Nb2Mo7C6O2N2 in P63/mmc
functional: r2SCAN meta-GGA
cell volume per atom: 10.7 Å^3/atom

CaTi2O4 in Cmcm
functional: HSE06 hybrid DFT
cell volume per atom: 10.9 Å^3/atom
measured: volume 10.87 Å³/atom (diffraction)

ordered SrZr<sub>0.5</sub>Ti<sub>0.5</sub>N<sub>2</sub> in P4/nmm, #129
functional: r2SCAN meta-GGA
cell volume per atom: 15.7 Å^3/atom

Pa(OH)<sub>5</sub>·H<sub>2</sub>O in Cm, #8
functional: r2SCAN+rVV10
cell volume per atom: 8.4 Å^3/atom

W2As3 in C2/m
functional: r2SCAN meta-GGA
cell volume per atom: 17.5 Å^3/atom

ordered ScSiTe<sub>1.5</sub>Se<sub>1.5</sub> in P1, #1
functional: r2SCAN meta-GGA
cell volume per atom: 29.1 Å^3/atom

Cd1 Ni1 in Cmcm, #63
functional: r2SCAN meta-GGA
cell volume per atom: 15.0 Å^3/atom
measured: Cd1 Ni1 (Fd-3m): volume 15.39 Å³/atom (diffraction)

Al3 Ni3 Si4 in Im-3m, #229
functional: r2SCAN meta-GGA
cell volume per atom: 13.3 Å^3/atom

Li1 O3 Pa1 in R-3m, #166
functional: r2SCAN+rVV10
cell volume per atom: 12.3 Å^3/atom

Ba3 O9 Sc4 in R-3, #148
functional: r2SCAN meta-GGA
cell volume per atom: 14.4 Å^3/atom

Al1 Ga1 Nb1 in Imm2, #44
functional: r2SCAN meta-GGA
cell volume per atom: 16.2 Å^3/atom

TaVO4 in Cmmm
functional: r2SCAN meta-GGA
cell volume per atom: 11.1 Å^3/atom

La1 N3 O7 Sr5 V2 in P2<sub>1</sub>, #4
functional: r2SCAN meta-GGA
cell volume per atom: 15.9 Å^3/atom

Al1 N12 Sc4 Y7 in P3m1, #156
functional: r2SCANh
cell volume per atom: 13.2 Å^3/atom

Al6 Ba4 O14 in Cmc2<sub>1</sub>, #36
functional: r2SCAN meta-GGA
cell volume per atom: 17.2 Å^3/atom

Ba8 Si2 Te7 in P2/c, #13
functional: r2SCAN+rVV10
cell volume per atom: 42.1 Å^3/atom